DFT results

HSE06 run on hexagonal WMo2Se2Te4 in P-6m2, (0001) biaxial strain, ε = -3% finished: calculated min. direct gap = 1.337 eV
PBEsol0 run on rhombohedral Cs4STe in R-3m finished: average volume per atom = 49.7 A^3/atom
r²SCAN run on Rb2Zn2OSe2 in C2/m, +2% uniaxial strain along [100], other dimensions held finished: lowest zone-centre optic mode frequency (negative when imaginary) = 67.00 cm^-1, average electronic part of the relative permittivity = 4.347, n_avg (long-wavelength limit, mean over directions) = 2.085
TPSS run on beta-Sn in I41/amd, uniaxial [100] strain of -3.6% finished: average volume per atom = 27.6 A^3/atom; vs lab value: unstrained Sn (I41/amd): volume 27.06 Å³/atom (298 K, diffraction)
LC-ωPBE run on HfSn2O6 in P-31m, +1.2% uniaxial strain along [0001] finished: calculated min. direct gap = 10.70 eV, E_strained − E_unstrained = 0.925 meV/atom, longitudinal stress in uniaxial tension (+) or compression (−) = 2.100 GPa
PET-OMat-S (machine-learned potential) run on rhombohedral SrCaBr2 in R-3m, uniaxial [1-100] strain of -3% finished: average volume per atom = 41.8 A^3/atom
PET-OMAD-S (machine-learned potential) run on tetragonal MgCd2Sn in P4/mmm finished: shear modulus (VRH average) = 13.67 GPa, Hill-averaged Young's modulus = 37.86 GPa, C11 = 76.20 GPa, C12 = 40.73 GPa, C13 = 46.98 GPa, C33 = 70.86 GPa
B1WC run on CuAlO2 in Pna21 finished: calculated min. direct gap = 2.006 eV
PBEsol run on monoclinic HfNbMo2 in Pm (remark: without LO-TO splitting) finished: top zone-centre optical mode = 222 cm^-1
PBEsol run on LiHfRhSi in F-43m finished: static dielectric constant κ = 26.5
r²SCAN run on Cs2K2Mg4SbAs3 in I4mm finished: direction-averaged hole mass mh (harmonic mean) = 0.627 m0, highest zone-center phonon frequency of the computed cell = 314.0 cm^-1, excess enthalpy over a mechanical mixture of P4mm CsKMg2Sb2 and P4mm CsKMg2As2 = 13.12 meV/atom
HSE06 run on tetragonal YTiIr2 in P4/mmm (remark: without LO-TO splitting) finished: top zone-centre optical mode = 326 cm^-1
PBEsol+DMFT run on rhombohedral Sr3Mn2O8 in R-3m finished: largest persistent d-electron local moment in the paramagnet = 1.797 Bohr magnetons, largest unscreened (instantaneous) d-shell local moment = 2.282 Bohr magnetons
LDA run on tetragonal RbLiZnSe2 in I-4m2 finished: direction-averaged hole mass mh (harmonic mean) = 0.489 m0
PBEsol run on rhombohedral CrPb3SeTe3 in R3m finished: magnetic moment = 0.50 Bohr magnetons per atom
rSCAN run on hexagonal VS in P-6m2, keeping the NbS lattice finished: electronic density of states near the Fermi level (within about 0.2 eV) = 0.994 states/eV per atom, Fermi-surface average of vF = 2.815 10⁵ m/s